DFT results

| crystal | space group | case | method | remark | result | experimental value |
|---|---|---|---|---|---|---|
| Ti₃GeO₈ | P2, #3 | lattice fixed to that of Sn₃GeO₈ | PBEsol+U | - | CBM effective mass 1.33 m_e | - |
| vacancy-ordered double perovskite cesium hexachlorostannate | - | - | GGA-PBE | - | calculated minimum direct band gap 2.659 eV | optical gap 4.53 eV (powder, diffuse reflectance) |
| Al₄AsN₃ | Cm, #8 | - | PET-MAD-S 1.6 (machine-learned potential) | - | ΔHf -1.00 eV per atom | - |
| Li₅PS₄Cl₂ | Amm2, #38 | -0.75% [010] uniaxial strain | rev-vdW-DF2 | - | cell volume per atom 18.4 Å³ per atom | - |
| In₂GaNAs₂ | P3m1, #156 | - | r²SCAN | - | electronic density of states near the Fermi level (within about 0.4 eV) 0.083 states/eV per atom | - |
| magnesium zinc oxide (Mg₆ZnO₇) | R3̄m, #166 | +2% axial strain along [112̄0] at fixed cross-section | GGA-PBEsol | - | direction-averaged hole mass mh (harmonic mean) 1.617 m_e; elastic strain energy 3.655 meV atom⁻¹; uniaxial tensile stress (negative in compression) 6.112 GPa | - |
| ordered Cd₀.₅Zn₀.₅S | P3m1, #156 | (0001)-plane biaxial strain: -4.5% | GGA-PBE | doubtful | static dielectric constant 9.5 | - |
| GaAl2N2Sb | P21 | - | PET-OMat-S (machine-learned potential) | - | cell volume per atom 15.3 Å³ per atom | - |
| Ag3Cd3Sn2 | Pmm2 | +2.25% shear strain between [001] and [100] | GGA-PBEsol | - | electronic density of states near the Fermi level (within about 0.2 eV) 0.320 states/eV per atom; elastic strain energy 0.490 meV atom⁻¹; shear component of the stress tensor 0.355 GPa | - |
| silver antimonide (Ag₃Sb) | Pmm2, #25 | - | r²SCAN | - | bulk modulus B 81 GPa | - |
| wurtzite AlN | P63mc | +2% uniaxial strain along [0001], other dimensions held | GGA-PBEsol | - | direction-averaged hole mass mh (harmonic mean) 0.729 m_e; elastic strain energy 4.599 meV atom⁻¹; uniaxial tensile stress (negative in compression) 7.135 GPa | - |
| cobalt silicide (Co₃Si) | P6₃/mmc, #194 | FM state | GGA-PBEsol | - | ΔHf -0.30 eV per atom | - |
| TiSiO4 | I41md | - | GGA-PBEsol | - | ΔHf -2.91 eV per atom | - |
| ZrO₂ (zirconia) | Pca2₁, #29 | (001)-plane biaxial strain: -0.5% | GGA-PBEsol | - | longest O–X distance (X = first-shell neighbor) 2.242 angstrom; lattice strain perpendicular to the (001) planes 0.343 % | - |
| AgVOSe | Pmm2 | - | GGA-PBEsol | - | calculated band gap 0.00 eV | - |
| hafnium tin oxide (HfSn₃O₈) | C2/m, #12 | - | GGA-PBE | - | CBM effective mass 0.27 m_e | - |
| ordered ZnS₀.₂Te₀.₈ | R3m, #160 | - | GGA-PBEsol | - | CBM effective mass 0.11 m_e | - |
| ordered ZnS₀.₈Se₀.₂ | R3m, #160 | - | GGA-PBE | - | lattice constant a 3.891 angstrom; unit-cell edge length c 47.77 angstrom; theoretical density 4.249 g/cm^3; mean NN distance 2.368 angstrom | - |
| ordered In₀.₅Ga₀.₅P₀.₂₅As₀.₇₅ | Pm, #6 | (001)-plane biaxial strain: -1.2% | GGA-PBEsol | - | longest P–X distance (X = first-shell neighbor) 2.553 angstrom; lattice strain perpendicular to the (001) planes 0.786 % | - |
| YAg₂ intermetallic | I4/mmm, #139 | [110]–[001] shear strain: +0.75% | MACE-MPA-0 (machine-learned potential) | without LO-TO splitting | highest Γ-point phonon frequency 149 cm-1 | - |
| Sr₂GaMnO₅F | Pmmm, #47 | - | GGA-PBE | not the ground state; doubtful | electronic density of states near the Fermi level (within about 0.2 eV) 0.096 states/eV per atom; DOS spin polarization near EF 72.33 % | - |
| tetragonal BaNi₂As₂ | I4/mmm, #139 | - | GGA-PBE | - | electronic density of states near the Fermi level (within about 0.2 eV) 0.749 states/eV per atom | - |
| lead calcium titanium oxide (PbCaTi₂O₆) | P4/mmm, #123 | P = 4.5 GPa | r²SCAN+rVV10 | - | cell volume per atom 11.5 Å³ per atom | - |
| ordered Ga₀.₂₅Al₀.₇₅Sb | Pmm2, #25 | - | GGA-PBEsol | - | lattice constant a 4.513 angstrom; b 5.855 angstrom; unit-cell edge length c 8.429 angstrom; theoretical density 4.755 g/cm^3; mean NN distance 2.700 angstrom; minimum first-shell coordination distance d_min of Al 2.699 angstrom | - |